Compound & Symmetry & Case & Method & Remark & Result & experiment \\
\hline
VNb2CN2 & I4mm & - & PBE & - & mean atomic volume 10 Å^3/atom & - \\
Cd4SSeTe2 & Pm & +2.4% biaxial strain in the (001) plane, other dimensions held & optB88-vdW & - & total energy per atom referenced to zero strain 10.25 meV/atom; mean in-plane stress (negative in compression) 2.028 GPa & - \\
KBiHf2O6 & Amm2 & +1.5% biaxial strain in the (001) plane & PBE & - & mean in-plane stress (negative in compression) 4.180 GPa & - \\
B2 ScAl & - & -0.5% biaxial strain in the (001) plane & MACE-MPA-0 (machine-learned potential) & - & total energy per atom referenced to zero strain 0.354 meV/atom; mean in-plane stress (negative in compression) -0.575 GPa & - \\
CdCoO2 & P-4m2 & - & LAK & - & maximum site-projected spin moment 2.580 Bohr magnetons & - \\
Mo2S3Se & - & two-dimensional structure & r2SCAN & doubtful & ionization energy 5.7 eV & - \\
CoNi2Cu2 & R-3m & -1.5% biaxial strain in the (0001) plane & PET-OMat-S (machine-learned potential) & - & total energy per atom referenced to zero strain 6.042 meV/atom; mean in-plane stress (negative in compression) -6.024 GPa & - \\
Pb2FeCoO6 & Fm-3m & at 12 GPa & PBE & - & DOS near EF (about ±0.2 eV) 0.550 states/eV per atom; spin polarisation near the Fermi level -6.90 %; maximum site-projected spin moment 2.435 Bohr magnetons & - \\
CrTaS4 & P-6m2 & +4.5% biaxial strain in the (0001) plane & rev-vdW-DF2 & - & DOS near EF (about ±0.2 eV) 0.638 states/eV per atom; total energy per atom referenced to zero strain 50.29 meV/atom; mean in-plane stress (negative in compression) 9.342 GPa & - \\
Mg3ZnO4 & Pm-3m & - & WC & - & computed Eg^dir 3.377 eV & - \\
SrN2 & I4/mmm & - & PBEsol & - & mean atomic volume 15 Å^3/atom & - \\
GaSbSe3 & - & two-dimensional structure & LDA & - & computed band gap 0.0 eV & - \\
Ta2O5 & Cmmm & -2% uniaxial strain along [010] & PBEsol & - & mean atomic volume 13 Å^3/atom & unstrained Ta2O5 (Pmmm): volume = 12.73 Å³/atom (diffraction) \\
Cd8S5Se3 & P3m1 & - & r2SCAN & doubtful & average high-frequency dielectric constant 5.879; polarization-averaged long-wavelength refractive index 2.425 & - \\
rock-salt ScN & - & -3% biaxial strain in the (001) plane & TPSS & - & total energy per atom referenced to zero strain 35.53 meV/atom; mean in-plane stress (negative in compression) -17.11 GPa & - \\
Mn2Co2V2O9 & P-3c1 & - & PBE+U & - & mean atomic volume 11 Å^3/atom & - \\
AuAlGa & F-43m & - & PBEsol & - & K0 105 GPa & - \\
HgMn2SSe2 & Imm2 & - & PBE & - & maximum site-projected spin moment 4.337 Bohr magnetons & - \\
RuPtO4 & Cmmm & - & LAK & - & DOS near EF (about ±0.2 eV) 0.561 states/eV per atom & - \\
ZrGeO4 & I-4m2 & - & r2SCAN & - & hole eff. mass (directional harmonic avg.) 4.667 m_0 & - \\
Fe2Co3Ni3 & P-4m2 & -0.8% biaxial strain in the (001) plane & MACE-MPA-0 (machine-learned potential) & - & total energy per atom referenced to zero strain 0.896 meV/atom; mean in-plane stress (negative in compression) -1.639 GPa & - \\
Cs2S & P6_3/mmc & - & PBE+D3 & - & ΔHf -1.1 eV/atom & Cs2S (Pnma): formation enthalpy = -339.5 kJ/mol (298 K) \\
Cd2Hg2STe3 & Pm & - & PET-OMAD-S+D3(BJ) (machine-learned potential) & - & softest optical mode frequency at q = 0 (negative if unstable) 14.15 cm^-1 & - \\
AuSn & P6_3/mmc & on the lattice of PtSn & PBEsol & - & average distance from each atom to its closest neighbor 2.731 Å; mean bond length between the Au site and its 8 nearest neighbours 2.737 Å & - \\
SnS2 & Fd-3m & +2% uniaxial strain along [110] & PBEsol & - & mean atomic volume 23 Å^3/atom & - \\
Sb2GaP3 & Imm2 & - & PBEsol & - & K0 28 GPa & - \\
Lu2ScAlO6 & P4/mmm & - & PBEsol & - & conduction-band effective mass 0.47 m_0 & - \\
Hf2CS2 & I4/mmm & - & LAK & doubtful: it includes the strain energy of another functional's geometry & ΔHf -1.0 eV/atom & - \\
Na2Te3 & Cmce & - & PBEsol & - & conduction-band effective mass 0.18 m_0 & - \\
ZrTe5 & Cmcm & +1% uniaxial strain along [100] & PBE+D3(BJ) & - & mean atomic volume 32 Å^3/atom & - \\
Tl2BrI & P4/mmm & - & GW (G0W0@LDA) & - & computed Eg^dir 2.466 eV & - \\
NaGaBiI & P6_3mc & - & PBE & - & mass per unit volume 3.937 g cm⁻³; average distance from each atom to its closest neighbor 2.899 Å; cell parameter a 5.388 Å; c-axis lattice parameter 14.38 Å; mean bond length between the Na site and its 4 nearest neighbours 3.235 Å & - \\